Computed values

compound, space group, case, functional, remark, result, observed
KNa3In2Al2, P-4m2, +0.5% uniaxial strain along [110], DFT (PBEsol), -, V/N 24.1 Å³ per atom, -
tetragonal intermetallic Ni6CuAl, P4/mmm, -, DFT (PBE), -, computed band gap 0.00 eV, -
trigonal Nb3Ta3CN2, P3m1, (0001) plane strained biaxially by -2.25%, MACE-MPA-0 (machine-learned potential), -, total energy per atom referenced to zero strain 19.01 meV per atom; mean in-plane stress (negative in compression) -10.31 GPa, -
Sb8Te3Se9, Pm, -, PET-OMat-S+D3(BJ) (machine-learned potential), -, formation energy -0.22 eV atom⁻¹, -
monoclinic Mo3TaS5Se3, Pm, -1.5% axial strain in the [001] direction, PBE+D3(BJ), -, longest S–neighbour distance in the first coordination sphere 2.437 angstrom; ⟨ε⊥⟩ 0.079 %, -
TaAs, P63mc, -, SCAN, doubtful: it includes the strain energy of another functional's geometry, total energy with respect to the I41md structure 783.0 meV per atom, -
α-lead(II) oxide, -, (001) plane strained biaxially by +0.75%, DFT-LDA, -, total energy per atom referenced to zero strain 0.901 meV per atom; mean in-plane stress (negative in compression) 1.016 GPa, -
hexagonal Sc2AlP3 (scandium aluminum phosphide), P-6m2, with the lattice vectors of Sc2AlAs3, DFT (PBEsol), -, mean NN distance 2.692 angstrom; mean bond length between the P site and its 6 nearest neighbours 2.703 angstrom, -
orthorhombic Pt3CdO6 (platinum cadmium oxide), Cmmm, -, DFT (PBEsol), doubtful: the gap is so narrow that the bands may be inverted, hole effective mass (harmonic mean over directions) 0.972 mₑ, -
fluorite-type cobalt disilicide, Fm-3m, external pressure of 3 GPa, GFN1-xTB (tight binding), -, V/N 13.5 Å³ per atom, CoSi2 (Fm-3m) at ambient pressure: volume = 12.87 Å³/atom (diffraction)
triclinic LiBiV4O12 (lithium bismuth vanadium oxide), P-1, external pressure of 10 GPa, r2SCAN meta-GGA, -, unit-cell parameter a 4.892 angstrom; cell parameter along the b axis 6.567 angstrom; c 6.971 angstrom; density ρ 5.226 g/cm³; mean NN distance 1.761 angstrom; minimum distance from Li to its nearest neighbors 2.078 angstrom, -
monoclinic FeCoB2 (iron cobalt boride), P2_1/m, -, DFT (PBEsol), "doubtful: the average over energy may be far from the value at the Fermi level itself, and can even change the other way", electronic DOS in a window of about ±0.2 eV centered on the Fermi energy 0.480 states/eV per atom, -
Al4TeSe2S, -, "sheet, +6% biaxial strain in its plane", PBE+D3(BJ), -, total energy per atom referenced to zero strain 55.69 meV per atom; mean in-plane 2D stress (positive = tensile) 4.250 N/m, -
WC-type tantalum nitride, -, "uniaxial ε_[0001] = +3.6%, ε⊥ = 0", DFT (PBE), -, electronic DOS in a window of about ±0.2 eV centered on the Fermi energy 0.034 states/eV per atom; total energy per atom referenced to zero strain 33.08 meV per atom; uniaxial stress σ (positive in tension) 25.97 GPa, -
monoclinic Sn2Ge2SSe3, Pm, -, r2SCAN+rVV10, -, minimum distance from Ge to its nearest neighbors 2.418 angstrom; longest Ge–neighbour distance in the first coordination sphere 2.584 angstrom, -
rhombohedral B6P (boron subphosphide), R-3m, -, r2SCAN meta-GGA, -, frequency of the lowest Γ-point optical mode (negative values denote imaginary frequencies) 343.2 cm-1, -